Calculated properties

[DFT-r2SCAN] PtCu2Zn3 (P4/mmm) (remark: without LO-TO splitting): top zone-centre optical mode = 210 cm-1
[DFT-HSE06] CuAl2-type NiTa2, biaxial ε_∥ = -3%, (001) plane (remark: without LO-TO splitting): top zone-centre optical mode = 339 cm-1
[SevenNet-l3i5 (machine-learned potential)] BiEr2N2 (I4/mmm, no. 139) (remark: without LO-TO splitting): top zone-centre optical mode = 496 cm-1
[PET-OMat-S (machine-learned potential)] Zn2Li2Ca (I4/mmm, no. 139) (remark: without LO-TO splitting): top zone-centre optical mode = 346 cm-1
[DFT-PBEsol] CuNb2CS2 (P3m1, no. 156), biaxial ε_∥ = -0.5%, (11-20) plane (remark: without LO-TO splitting): top zone-centre optical mode = 650 cm-1
[DFT (LDA)] L12 Al3Zr (remark: without LO-TO splitting): top zone-centre optical mode = 332 cm-1
[PET-MAD-S 1.6 (machine-learned potential)] Cd3SrO4 (Pm-3m, no. 221) (remark: without LO-TO splitting): top zone-centre optical mode = 443 cm-1
[DFT-PBEsol] Al4CoRu2 (R-3m, no. 166) (remark: without LO-TO splitting): top zone-centre optical mode = 351 cm-1
[DFT-HSE06] AlGaAsSb (Pmc2_1, no. 26), biaxial ε_∥ = +1%, (100) plane (remark: without LO-TO splitting): top zone-centre optical mode = 348 cm-1
[DFT-r2SCAN] WZr (Fd-3m, no. 227) (remark: without LO-TO splitting): top zone-centre optical mode = 203 cm-1
[PET-OMat-S (machine-learned potential)] Mo3Ta2 (R-3m, no. 166), lattice fixed to that of V2Mo3 (remark: without LO-TO splitting): top zone-centre optical mode = 287 cm-1
[HISS] CuIr2W (I4/mmm, no. 139) (remark: without LO-TO splitting): top zone-centre optical mode = 234 cm-1
[EAM (force field)] PdTi8 (I4/mmm, no. 139) (remark: doubtful: it relaxed to a cell whose proportions differ from the given one's by over 8%; without LO-TO splitting): top zone-centre optical mode = 257 cm-1
[DFT-PBEsol] TiAgInSn (Pmmm) (remark: without LO-TO splitting): top zone-centre optical mode = 221 cm-1
[DFT-r2SCAN] BiZnCsF6 (P312, no. 149) (remark: without LO-TO splitting): top zone-centre optical mode = 436 cm-1
[DFT (LDA)] Sn3O4 (P2_1/c, no. 14), biaxial ε_∥ = +3.6%, (100) plane (remark: without LO-TO splitting): top zone-centre optical mode = 649 cm-1 [measured: Sn3O4 (monoclinic, P21/c): highest zone-centre phonon = 700 cm⁻¹ (film, 295 K, Raman)]
[DFT-PBEsol] InMgCa (I4/mmm, no. 139) (remark: without LO-TO splitting): top zone-centre optical mode = 239 cm-1
[DFT-HSE06] SnSc2Se (R-3m, no. 166), lattice fixed to that of Sc2GeSe (remark: without LO-TO splitting): top zone-centre optical mode = 280 cm-1
[optPBE-vdW] AlZn3 (Cmmm, no. 65) (remark: without LO-TO splitting): top zone-centre optical mode = 258 cm-1
[DFT-PBEsol] PbO2 (C2/m) (remark: without LO-TO splitting): top zone-centre optical mode = 608 cm-1 [measured: PbO2 (P42/mnm): highest zone-centre phonon = 653 cm⁻¹ (Raman)]
[DFT-PBEsol] AlBN2 (R3m) (remark: without LO-TO splitting): top zone-centre optical mode = 1024 cm-1
[DFT (LDA)] PbSiAs2 (I-42d, no. 122) (remark: without LO-TO splitting): top zone-centre optical mode = 405 cm-1
[PET-OMAD-S (machine-learned potential)] SnCuPtMg (F-43m, no. 216) (remark: without LO-TO splitting): top zone-centre optical mode = 254 cm-1
[MACE-MPA-0+D3(BJ) (machine-learned potential)] Ba2SbNbO6 (C2/m, no. 12) (remark: without LO-TO splitting): top zone-centre optical mode = 710 cm-1
[r2SCAN+rVV10] AlSiTe3 (P-31m) (remark: without LO-TO splitting): top zone-centre optical mode = 508 cm-1
[DFT-PBEsol] Cd2Mg2S3Se (P3m1, no. 156) (remark: without LO-TO splitting): top zone-centre optical mode = 360 cm-1
[HSEsol] V4CrMn (P4/mmm) (remark: without LO-TO splitting): top zone-centre optical mode = 366 cm-1
[DFT-r2SCAN] In6TiHfSc4 (I4/mmm, no. 139), biaxial ε_∥ = +2.25%, (001) plane (remark: without LO-TO splitting): top zone-centre optical mode = 234 cm-1
[PET-OMat-S+D3(BJ) (machine-learned potential)] GaCl2I (C2/m, no. 12), pressure: 4.5 GPa (remark: without LO-TO splitting): top zone-centre optical mode = 412 cm-1
[DFT (LDA)] InN (F-43m, no. 216), pressure: 2.5 GPa (remark: without LO-TO splitting): top zone-centre optical mode = 481 cm-1 [measured: InN (F-43m): highest zone-centre phonon = 457 cm⁻¹ (film, Raman scattering)]
[MACE-MPA-0 (machine-learned potential)] Li5PO (P4/mmm, no. 123) (remark: without LO-TO splitting): top zone-centre optical mode = 543 cm-1
[DFT-r2SCAN] RbCsCd2As2 (P-3m1), on the lattice of RbCsZn2As2 (remark: without LO-TO splitting): top zone-centre optical mode = 274 cm-1